Calculated properties

According to PBE, Fe2TiO5 (No. 36) (+1.5% [100] uniaxial strain) has a lattice constant a of 3.794 Å, a lattice constant b of 9.945 Å, a lattice constant c of 9.934 Å, a density of 4.245 g/cm³, a mean distance to the nearest neighbour of 1.934 Å and a shortest distance from Ti to its first shell of neighbours of 1.889 Å. Measurements on unstrained Fe2TiO5 (pseudobrookite, Cmcm) find a density of 4.6 g/cm³. According to PBEsol, MgZnIr4O8 (No. 216) (remark: doubtful) has a lattice constant a of 8.628 Å and a mean distance from the Ir site to its 6 nearest neighbours of 2.062 Å. At the PBE level, V3Ni2Si (Fd-3m) shows a lattice constant a of 10.63 Å. According to PBEsol, Pb2SnTiO6 (No. 99) (+2% (001) biaxial strain) has a lattice constant a of 5.727 Å, a lattice constant c of 4.086 Å, a density of 8.389 g/cm³, a mean distance to the nearest neighbour of 2.057 Å, a shortest distance from Ti to its first shell of neighbours of 1.753 Å and a longest distance from Ti to its first shell of neighbours of 1.995 Å. At the PBEsol level, ordered Mg0.8Cd0.2O (No. 71) shows a lattice constant a of 3.040 Å, a lattice constant b of 4.359 Å, a lattice constant c of 15.39 Å, a density of 4.717 g/cm³, a mean distance to the nearest neighbour of 2.102 Å and a shortest distance from Mg to its first shell of neighbours of 2.059 Å. At the PBEsol level, Zr2Ni (No. 140) shows a lattice constant a of 6.423 Å, a lattice constant c of 5.147 Å, a density of 7.543 g/cm³, a mean distance to the nearest neighbour of 2.676 Å, a shortest distance from Ni to its first shell of neighbours of 2.574 Å and a longest distance from Ni to its first shell of neighbours of 2.727 Å. Experimentally, Zr2Ni (I4/mcm) has a = 6.487, c = 5.266 Å (diffraction) and a density of 7.234 g/cm³ (single crystal, 293 K). According to PBE, Hf3Ni2Si3 (No. 63) (+1% (001) biaxial strain) has a lattice constant a of 3.887 Å, a lattice constant b of 9.966 Å, a lattice constant c of 12.84 Å, a density of 9.840 g/cm³, a mean distance to the nearest neighbour of 2.471 Å and a shortest distance from Si to its first shell of neighbours of 2.302 Å. When Hf3Ni2Si3 (Cmcm) is measured, a = 3.831, b = 9.862, c = 13.003 Å (diffraction, on the paper's own axes). When unstrained Hf3Ni2Si3 (orthorhombic, Cmcm) is measured, the density is 9.97 g/cm³ (X-ray density, X-ray diffraction). According to PBE, Hf4PtSi3 (Pm) (+3% biaxial strain in the (001) plane) has a lattice constant a of 5.473 Å, a lattice constant b of 3.925 Å, a lattice constant c of 6.872 Å, a density of 11.17 g/cm³, a mean distance to the nearest neighbour of 2.651 Å and a shortest distance from Hf to its first shell of neighbours of 2.752 Å. At the LDA level, ordered NiSi0.25Ge0.75 (No. 31) (+1% [001] uniaxial strain) shows a lattice constant a of 3.348 Å, a lattice constant b of 10.47 Å, a lattice constant c of 5.693 Å, a density of 7.996 g/cm³, a mean distance to the nearest neighbour of 2.287 Å and a shortest distance from Ni to its first shell of neighbours of 2.242 Å. At the LDA level, SnSi2O6 (No. 5) (at 8 GPa) shows a lattice constant a of 7.791 Å, a lattice constant b of 4.618 Å, a lattice constant c of 5.448 Å, a density of 4.630 g/cm³, a mean distance to the nearest neighbour of 1.649 Å and a shortest distance from O to its first shell of neighbours of 1.600 Å. At the PBE level, Ge7S2Se5 (R-3m) shows a lattice constant a of 3.959 Å, a lattice constant c of 67.86 Å, a density of 5.232 g/cm³ and a mean distance to the nearest neighbour of 2.788 Å. At the PBE level, YSc2N3 (No. 63) shows a lattice constant a of 4.671 Å, a lattice constant b of 13.91 Å, a lattice constant c of 4.671 Å, a density of 4.832 g/cm³ and a mean distance to the nearest neighbour of 2.252 Å. According to rev-vdW-DF2, ordered W0.5Mo0.5Te2 (No. 187) has a lattice constant a of 3.535 Å, a lattice constant c of 14.09 Å, a density of 8.607 g/cm³, a mean distance to the nearest neighbour of 2.734 Å, a shortest distance from W to its first shell of neighbours of 2.737 Å and a longest distance from W to its first shell of neighbours of 2.737 Å. At the PBE+U level, Hg2Cr3O8 (No. 100) shows a lattice constant a of 8.741 Å and a lattice constant c of 7.805 Å. At the PBEsol level, PdPb4 (No. 68) shows a lattice constant a of 6.710 Å, a lattice constant b of 12.20 Å, a lattice constant c of 6.568 Å, a density of 11.56 g/cm³, a mean distance to the nearest neighbour of 2.863 Å and a shortest distance from Pd to its first shell of neighbours of 2.863 Å. At the PBEsol level, Fe3GaB (No. 221) (spin-unpolarized) shows a lattice constant a of 3.741 Å, a density of 7.866 g/cm³ and a mean distance to the nearest neighbour of 2.026 Å.